Calculated properties

SnHg4Se2Te3 (R3m)
functional: GGA-PBEsol
DOS near E_F (about ±0.2 eV): 0.337 states/eV per atom

gadolinium fluorosulfide (GdSF) (P4/nmm, #129)
functional: r²SCAN
E_f: -3.32 eV atom⁻¹

AlB2P2As (I-4m2)
functional: GGA-PBEsol
lowest zone-centre optic mode frequency (negative when imaginary): 144.1 cm-1

HgMgS2 (I-42d, #122)
functional: TPSS
E_f: -0.79 eV atom⁻¹

Ga2AlP3 (P3m1)
functional: HSE
calculated E_g: 2.19 eV

ZrPtGe (P21/m)
functional: PET-OMat-S (machine-learned potential)
volume: 18.0 Å^3/atom
expt.: ZrPtGe (Pnma): volume 16.91 Å³/atom (295 K, diffraction)

Ga2AlInTeSe3 (Cm, #8), under biaxial strain of +1.6% in the (100) plane, other dimensions fixed
functional: HSE06+D3(BJ)
remark: without LO-TO splitting
maximum zone-center phonon frequency (no LO-TO splitting): 383 cm-1

Si5C3 (R3m, #160), +2% [0001] uniaxial strain, lateral dimensions fixed
functional: Tersoff (force field)
lowest zone-centre optic mode frequency (negative when imaginary): 129.3 cm-1

rh-indium(III) oxide, under biaxial strain of +1.5% in the (11-20) plane, other dimensions fixed
functional: GGA-PBEsol
lowest zone-centre optic mode frequency (negative when imaginary): 116.8 cm-1

TlHfS2Cl (P21/m)
functional: HSE
calculated E_g: 2.21 eV

AgLa5 (P4/mmm, #123)
functional: PET-OMat-S (machine-learned potential)
volume: 33.8 Å^3/atom

AgInSnTe3Se (P1)
functional: r²SCAN
volume: 33.6 Å^3/atom

Cd3ZnSe4 (P-43m)
functional: r²SCAN
volume: 27.2 Å^3/atom

AlBN2 (P-4m2), +1.5% biaxial strain in the (110) plane, other dimensions held
functional: GGA-PBEsol
energy relative to the unstrained structure: 6.701 meV/atom
mean in-plane stress σ_∥ (positive = tensile): 8.933 GPa

SnPb3MgS5 (R3m, #160), -3.6% [0001] uniaxial strain, lateral dimensions fixed
functional: PET-OMAD-S (machine-learned potential)
remark: without LO-TO splitting
maximum zone-center phonon frequency (no LO-TO splitting): 284 cm-1

CdPb4STe4 (R-3m, #166), (0001)-plane biaxial strain: -1.6%
functional: HSE
calculated smallest valence-to-conduction band gap at the same k-point: 1.137 eV
energy relative to the unstrained structure: 3.577 meV/atom
mean in-plane stress σ_∥ (positive = tensile): -1.156 GPa

PtCuCaSi2 (I-4m2, #119), (001)-plane biaxial strain: +1.2%
functional: vdW-DF3-opt1
DOS near E_F (about ±0.2 eV): 0.436 states/eV per atom
energy relative to the unstrained structure: 1.788 meV/atom
mean in-plane stress σ_∥ (positive = tensile): 1.756 GPa

IrLiSe2 (P-3m1, #164)
functional: DSH
calculated E_g: 1.72 eV

AlB4P3As2 (R3m, #160), pressurized to 1.5 GPa
functional: revPBE0
calculated E_g: 1.56 eV

Zn2CuZr (F-43m, #216)
functional: r²SCAN
λ_e-ph: 0.445
electron MFP at room temperature: 6.335 nm

CaSn2 (Cmcm)
functional: GGA-PBEsol
remark: doubtful
DOS near E_F (about ±0.2 eV): 0.611 states/eV per atom

GaIn2Ni3Fe3Nb3 (Imm2, #44)
functional: MACE-MPA-0 (machine-learned potential)
max. Γ phonon freq. (computed cell): 229.7 cm-1
mixing enthalpy with respect to F-43m NbFeNiGa and F-43m NbFeNiIn: -1.999 meV/atom

D0a Cu3Ti, -0.5% [100] uniaxial strain
functional: PET-OMAD-S (machine-learned potential)
remark: without LO-TO splitting
maximum zone-center phonon frequency (no LO-TO splitting): 276 cm-1

Zn4HfY3 (P4/mmm, #123)
functional: r²SCAN
volume: 21.2 Å^3/atom

TiNbGe (I4/mmm)
functional: r²SCAN
volume: 17.0 Å^3/atom

Zr2NiS4 (Cm)
functional: GGA-PBEsol
volume: 18.6 Å^3/atom

Hf3MgC (Pm-3m, #221)
functional: GGA-PBEsol
E_f: -0.34 eV atom⁻¹

EuOH (R-3m, #166), (0001)-plane biaxial strain: -1.5%
functional: PET-OMat-S (machine-learned potential)
energy relative to the unstrained structure: 3.881 meV/atom
mean in-plane stress σ_∥ (positive = tensile): -3.017 GPa

PdMo2Te3Se3 (R3, #146)
functional: rVV10
remark: doubtful; without LO-TO splitting
maximum zone-center phonon frequency (no LO-TO splitting): 205 cm-1

ZnNiP (P4/nmm)
functional: GGA-PBEsol
C33: 286.0 GPa
C44: 62.19 GPa
free-carrier plasma energy averaged over all directions: 4.984 eV
basal-plane Drude plasma energy ħω_p: 5.318 eV
intraband plasma frequency ω_p (E ∥ c): 4.239 eV
orientationally averaged ρλ figure of merit: 11.09 10⁻¹⁶ Ω m²

NbTiZr2N4 (P3m1, #156)
functional: r²SCAN
lattice constant a: 3.070 Å
lattice parameter c: 10.84 Å
ρ: 7.115 g/cm³
average nearest-neighbor distance ⟨d_NN⟩: 2.212 Å

ZnBa2F6 (P-3m1, #164)
functional: DFT-LDA
remark: doubtful: it includes the strain energy of another functional's geometry
E_f: -3.57 eV atom⁻¹